Simulation summary

With PBE, we obtain for MgCu2-type Pt₂Sr a density of states within about 0.2 eV of the Fermi energy of 0.681 states/eV per atom.
With r2SCAN, we obtain for Al₂NP [R3m, No. 160] a lowest zone-center optical phonon frequency (negative if imaginary) of 160.0 cm-1.
With r2SCAN, we obtain for B1 SiC (remark: doubtful: it includes the strain energy of another functional's geometry) an energy per atom referenced to the R3m structure of 833.9 meV atom⁻¹.
With PBE, we obtain for V2MnCoAs2 [R3m] (remark: without LO-TO splitting) a highest-frequency Γ mode without LO–TO splitting of 332 cm-1.
With PBEsol, we obtain for Mn2PtPd5 [P4/mmm] (+0.8% biaxial strain in the (110) plane) a density of states within about 0.2 eV of the Fermi energy of 1.063 states/eV per atom, a spin polarization near E_F of 6.71 %, a largest single-site spin moment (m_max) of 3.829 μ_B, a strain energy of 1.813 meV atom⁻¹ and a mean in-plane stress (negative in compression) of 2.586 GPa.
Calculations on Al₂InScN₄ [P4̄2m, No. 111] with PET-OMAD-S+D3(BJ) (machine-learned potential) yield a bulk modulus B of 171 GPa.
Calculations on ZrSi₂ [Cmcm, No. 63] (-1% biaxial strain in the (001) plane) with SevenNet-l3i5 (machine-learned potential) yield a strain energy of 2.197 meV atom⁻¹ and a mean in-plane stress (negative in compression) of -2.107 GPa.
Calculations on MoAs [I41md] with PBEsol yield a bulk modulus B of 205 GPa.
Calculations on an ultrathin sheet of ReTiS₄ (+0.75% biaxial strain in its plane) with PBEsol+SOC yield a density of states within about 0.2 eV of the Fermi energy of 0.303 states/eV per atom.
Calculations on Mo₂SiGe₃ [Pm, No. 6] (+2% biaxial strain in the (001) plane) with PET-OMat-S (machine-learned potential) yield a volume of 16.1 Å³ per atom.
With SCAN, we obtain for LaRu3Si2 [P6/mmm] a density of states within about 0.2 eV of the Fermi energy of 0.869 states/eV per atom.
Calculations on HfSnS4 [P-3m1] (+1.6% biaxial strain in the (0001) plane) with PBE+D3(BJ) yield a lowest zone-center optical phonon frequency (negative if imaginary) of 25.33 cm-1.
Calculations on CdCaPI [Pmm2, No. 25] (at 1 GPa) with HSE06@PBE yield a calculated VBM–CBM gap of 1.96 eV.
With PBEsol, we obtain for ZnMg₂O₃ [P3̄m1, No. 164] (-1% biaxial strain in the (0001) plane) a static dielectric constant of 10.4.
With PBE+U, we obtain for Cr₂V₂Gd₂P₅ [Ibam, No. 72] a formation energy of -0.68 eV per atom.
With r2SCAN+D3(BJ), we obtain for trigonal Se [P3121] (+2% biaxial strain in the (0001) plane) a volume of 28.0 Å³ per atom. As measured, unstrained Se (P3121) has a volume of 27.26 Å³/atom (diffraction).
Calculations on Sn₂Ti₂Ca [P4/nmm, No. 129] with PBEsol (remark: doubtful) yield a density of states within about 0.2 eV of the Fermi energy of 1.636 states/eV per atom and a spin polarization near E_F of 24.78 %.
With r2SCAN, we obtain for an ultrathin sheet of BiSbSe₃ (+2.4% biaxial strain in its plane) a calculated VBM–CBM gap of 0.68 eV.
Calculations on In2PSb [P-4m2] with r2SCAN+rVV10 yield a formation energy of -0.22 eV per atom.
Calculations on an ultrathin sheet of MoSSe with HSEsol (remark: doubtful) yield an electron affinity (EA) of 4.23 eV.
Calculations on K₄P₃Br₃ [Cm, No. 8] with PBE yield a shortest K–X distance (X in the first shell) of 3.130 Å.
Calculations on anti-Ruddlesden-Popper Sr₄Sb₂O with LAK yield a calculated VBM–CBM gap of 1.42 eV.
Calculations on Sr2MnFeO6 [P4/mmm] (+0.8% biaxial strain in the (100) plane) with MACE-MPA-0 (machine-learned potential) yield a strain energy of 1.269 meV atom⁻¹ and a mean in-plane stress (negative in compression) of 2.111 GPa.
With PBEsol, we obtain for PtFe₂Ru [P4/mmm, No. 123] (remark: not the ground state) a unit-cell parameter a of 3.066 Å, a unit-cell parameter c of 5.493 Å, a crystallographic density D_x of 13.11 g/cm³ and an average distance from each atom to its closest neighbor of 2.551 Å.
With PBEsol, we obtain for PbHgLi₂ [P6₃/mmc, No. 194] (remark: doubtful) a density of states within about 0.2 eV of the Fermi energy of 0.118 states/eV per atom.
With PBE+D4, we obtain for As₂SeTe₂ [R3m, No. 160] a volume of 25.5 Å³ per atom.
With r2SCAN, we obtain for Sn₃Ni₄Si [Pm, No. 6] (+3% biaxial strain in the (010) plane, other dimensions held) an average distance from each atom to its closest neighbor of 2.445 Å, a shortest Si–X distance (X in the first shell) of 2.260 Å and a maximum distance from Si to its first-shell neighbors of 2.475 Å.
Calculations on an ultrathin sheet of Sn₂Se₃Te with PET-OMAD-S (machine-learned potential) yield a formation energy of -0.26 eV per atom.
Calculations on NbAs [P63/mmc] with PBEsol (remark: without LO-TO splitting) yield a highest-frequency Γ mode without LO–TO splitting of 261 cm-1. As measured, NbAs (non-centrosymmetric body-centred tetragonal (NbAs type), I41md) has a highest zone-centre phonon of 268.2 cm⁻¹ (single crystal, 300 K, polarized micro-Raman).
Calculations on KLiTa2O6 [R3] (at 3 GPa) with HSE06@PBE yield a calculated minimum direct energy gap of 4.818 eV.
With HSE06@PBE, we obtain for InGaAlSb3 [Imm2] (+0.5% uniaxial strain along [001]) a calculated VBM–CBM gap of 0.88 eV.
Calculations on AgCoO2 [P4/mmm] with MACE-MPA-0 (machine-learned potential) (remark: not the ground state; doubtful: it relaxed to a cell whose proportions differ from the given one's by over 8%; without LO-TO splitting) yield a highest-frequency Γ mode without LO–TO splitting of 447 cm-1.